With GGA-PBEsol, we obtain for zinc-blende BeS in F4̄3m a volume of 14 Å³ per atom.

Calculations on tetragonal HfMo₂N₅Nb₂ in I4mm with GGA-PBE (remark: doubtful) yield a density of states within about 0.2 eV of the Fermi level of 0.406 states/eV per atom.

With GGA-PBEsol, we obtain for trigonal Ce₂S₆Zr in P3̄m1 a bulk modulus of 90 GPa.

With optB86b-vdW, we obtain for monoclinic As₃I₃Te₂W₄ in Pm a density of states within about 0.4 eV of the Fermi level of 0.489 states/eV per atom.

With GGA-PBE, we obtain for orthorhombic HfO₅W in Pmn2₁ (uniaxial strain ∥ [001]: -0.5%) a theoretical smallest direct gap of 0.956 eV.

With PET-OMat-S (machine-learned potential), we obtain for orthorhombic MoO₆W in Pmm2 (ε_biax = +0.5% in the (010) plane) a volume of 14 Å³ per atom.

Calculations on orthorhombic AlBNSb in Pmm2 (at 1.5 GPa) with r2SCAN+D4 yield a density of states within about 0.2 eV of the Fermi level of 0.219 states/eV per atom.

Calculations on monoclinic HfMoSi₄Zr₂ in Pm with SCAN yield a formation energy of -0.7 eV per atom.

With PW91, we obtain for a nanosheet of S₂Se₂TaW (isotropic in-plane strain of +1%) (remark: doubtful) a work function of 5.7 eV.

With GGA-PBE, we obtain for rhombohedral NaNbO₃ in R3m (ε_biax = +0.75% in the (0001) plane) a volume of 13 Å³ per atom. As measured, unstrained NaNbO3 (Pbcm) has a volume of 11.88 Å³/atom (diffraction).

Calculations on tetragonal Br₂CsIPb in P4/mmm with SCAN yield a theoretical smallest direct gap of 1.526 eV.

Calculations on trigonal CMoSiW in P3m1 with rSCAN yield a volume of 12 Å³ per atom.

Calculations on Sb2As2Se3Te3 in Pm (+2.4% uniaxial strain along [100], other dimensions held) with PBE+D3(BJ) yield an energy relative to the unstrained cell of 2.414 meV/atom and a uniaxial stress, positive in tension of 1.153 GPa.

Calculations on tetragonal GaNbO₆Pb₂ in P4/mmm (ε_biax = +0.5% in the (100) plane) with GGA-PBEsol yield a lattice constant c of 7.976 Å, a density of 8.868 g/cm³, a mean distance to the nearest neighbour of 2.111 Å, a shortest distance from O to its first shell of neighbours of 1.972 Å, a longest distance from O to its first shell of neighbours of 2.016 Å and a strain normal to the (100) plane of -0.343 %.

Calculations on tetragonal O₆Pb₂TaZr in P4/mmm (ε_biax = -1.5% in the (001) plane) with SevenNet-l3i5 (machine-learned potential) yield an energy relative to the unstrained cell of 6.698 meV/atom and a mean in-plane stress, positive in tension of -5.170 GPa.

With GW (G₀W₀@PBE), we obtain for wurtzite GaP in P6₃mc a theoretical band gap of 2.1 eV. Experimentally, GaP (P63mc) has a band gap of 2.19 eV (nanostructure, film, 10 K, photoluminescence excitation).

With PET-OMat-S (machine-learned potential), we obtain for B20 GeRu (ε_biax = +3% in the (001) plane) an energy relative to the unstrained cell of 16.16 meV/atom and a mean in-plane stress, positive in tension of 6.006 GPa.

With optB88-vdW, we obtain for SbNbN2Cl2 in R3m a volume of 18 Å³ per atom.

Calculations on orthorhombic Al₃Lu₂O₉Y in Cmmm with LDA (remark: doubtful: it includes the strain energy of another functional's geometry) yield a formation energy of -3.5 eV per atom.

With PBE+D3(BJ), we obtain for trigonal Hf₂Se₆Sn in P3̄m1 a volume of 25 Å³ per atom.

Calculations on trigonal AlAsGaP in P3m1 with GGA-PBEsol yield a volume of 22 Å³ per atom.

Calculations on orthorhombic GeO₄Si in Cmmm with BLYP yield a theoretical band gap of 1.8 eV.

Calculations on Ga2AlNAs2 in Imm2 with GGA-PBE yield a formation energy of -0.3 eV per atom.

With GGA-PBEsol, we obtain for orthorhombic Ge₂Mo₃Si₄ in Fmm2 a density of states within about 0.2 eV of the Fermi level of 0.106 states/eV per atom.

Calculations on monoclinic Cl₄NiPb in C2/m with rev-vdW-DF2 (remark: doubtful) yield a hole mass (harmonic mean over directions) of 3.217 m_e.

With GGA-PBEsol, we obtain for orthorhombic HfSe₄Ti in Cmmm a volume of 24 Å³ per atom.

With HSE06+D3(BJ), we obtain for trigonal Ge₁₁Si in P3m1 a theoretical band gap of 0.9 eV.

Calculations on orthorhombic Bi₂Co₃Cu₃In₂ in Pmm2 with r²SCAN (remark: doubtful: it includes the strain energy of another functional's geometry) yield a formation energy of 0.3 eV per atom.

With optB88-vdW, we obtain for orthorhombic CNTaW in Pmm2 (ε_biax = -2% in the (001) plane) a density of states within about 0.2 eV of the Fermi level of 0.093 states/eV per atom.

With HSE, we obtain for Tl4Ga4Se6TeS in Amm2 a theoretical band gap of 1.1 eV.

Calculations on rhombohedral Pb₂SSe in R3̄m with LDA yield a lowest optical phonon at the zone centre (negative if imaginary) of 59.44 cm⁻¹.

With GGA-PBE, we obtain for HfZrSi2 in Cmmm a density of states within about 0.2 eV of the Fermi level of 0.470 states/eV per atom.